First-principles data

With rVV10, we obtain for Bi3SbSe6 in Pm a volume per atom of 29.6 Å3/atom. Calculations on Au2BiIn in Pm (pressurized to 8 GPa) with MS1 yield a volume per atom of 20.7 Å3/atom. With MACE-MPA-0 (machine-learned potential), we obtain for AsTi2 in P4/nmm a volume per atom of 15.4 Å3/atom. With GGA-PBEsol, we obtain for CdCuMgPbTe4 in P2/m a volume per atom of 27.3 Å3/atom. Calculations on Ba3OSi in Imma with GGA-PBEsol yield a volume per atom of 29.5 Å3/atom. With r2SCAN+rVV10+SOC, we obtain for Bi4GeSTe6 in P-3m1 a volume per atom of 32.0 Å3/atom. Calculations on Al2Mo2RhRu3 in Amm2 with r2SCAN meta-GGA yield a volume per atom of 14.2 Å3/atom. Calculations on Mg5NiO6 in C2/m with HISS yield a volume per atom of 9.1 Å3/atom. Calculations on CoIrMgZr in F-43m with GGA-PBEsol yield a volume per atom of 15.2 Å3/atom. With HSE06 hybrid DFT, we obtain for GdInAl3 in I4mm (remark: not the ground state) a volume per atom of 21.6 Å3/atom. Calculations on AsBa2F2SbZn2 in P4mm with vdW-DF-cx yield a volume per atom of 22.0 Å3/atom. With TM, we obtain for AgAl4Ni2Ru in P4/mmm a volume per atom of 13.1 Å3/atom. With Stillinger-Weber (force field), we obtain for TeZn in P6_422 (remark: doubtful: it relaxed to a cell whose proportions differ from the given one's by over 8%) a volume per atom of 26.8 Å3/atom. In the lab, TeZn (F-43m) shows a volume of 28.22 Å³/atom (diffraction). With PET-OMat-S (machine-learned potential), we obtain for PdTe2 in P-3m1 (-2.25% strain applied along the [0001] axis) a volume per atom of 25.1 Å3/atom. Experiment gives unstrained PdTe2 (P-3m1) a volume of 23.90 Å³/atom (113 K, diffraction). Calculations on Pd5Pt3 in R-3m with HSE06 hybrid DFT yield a volume per atom of 14.9 Å3/atom. Calculations on GeMg2SiSr2 in P4mm with optB88-vdW yield a volume per atom of 26.4 Å3/atom.